- tetragonal BaTiO3 (P4mm), +0.75% biaxial strain in the (001) plane: rSCAN calculated direct gap E_g,dir 2.774 eV; vs measured: unstrained BaTiO3 (P4mm): smallest direct gap = 3.05 eV (298 K, optical absorption)
- GaAlAsSb (P3m1), -0.5% biaxial strain in the (0001) plane: PBE0 (remark: doubtful: the run may have ended in a false, metastable or unconverged electronic or spin state) calculated direct gap E_g,dir 0.552 eV
- wurtzite MgO (P63mc): GW (G₀W₀@LDA) calculated direct gap E_g,dir 6.121 eV; vs measured: MgO (rocksalt, Fm-3m): band gap = 7.5 eV (approximate value)
- Ag2PbO2 (C2/c, No. 15), (001) in-plane biaxial strain of -4.5%: HSE06 calculated direct gap E_g,dir 2.327 eV
- NaLiNb2O6 (R3, No. 146), -2.4% strain applied along the [0001] axis: HSE06@PBE calculated direct gap E_g,dir 5.229 eV
- RbCaInP2 (P-4m2, No. 115): WC calculated direct gap E_g,dir 0.953 eV
- Ba3Sn2As4 (P21/c): LDA calculated direct gap E_g,dir 0.654 eV
- La3Si2N3O4 (Immm, No. 71): HSE03 calculated direct gap E_g,dir 2.375 eV
- CsPbCl2Br (P4/mmm, No. 123), (100) in-plane biaxial strain of +2.4%: GW (G₀W₀@PBE) calculated direct gap E_g,dir 3.148 eV; vs measured: unstrained CsPbCl2Br (alloy, Pnma): band gap = 2.88 eV
- Na4BaS2Br2 (P4/mmm, No. 123): PW91 calculated direct gap E_g,dir 2.309 eV
- Mg2TiGeO6 (R3), +0.8% biaxial strain in the (0001) plane: PBE calculated direct gap E_g,dir 3.167 eV
- wurtzite GaN (P63mc): HSE06@PBE calculated direct gap E_g,dir 2.921 eV; vs measured: band gap = 3.39 eV (bulk)
- SnGeSi4O12 (C2, No. 5): HSE06@PBE calculated direct gap E_g,dir 5.705 eV
- Tl3AsSe2S (Cm, No. 8), (001) in-plane biaxial strain of +0.75%: HSE06@PBE calculated direct gap E_g,dir 0.767 eV
- B2NP (P-6m2): r2SCAN+D3(BJ) calculated direct gap E_g,dir 0.558 eV
- TiSn2S6 (P-3m1), -1.6% biaxial strain in the (0001) plane: PBE+D3(BJ) calculated direct gap E_g,dir 0.582 eV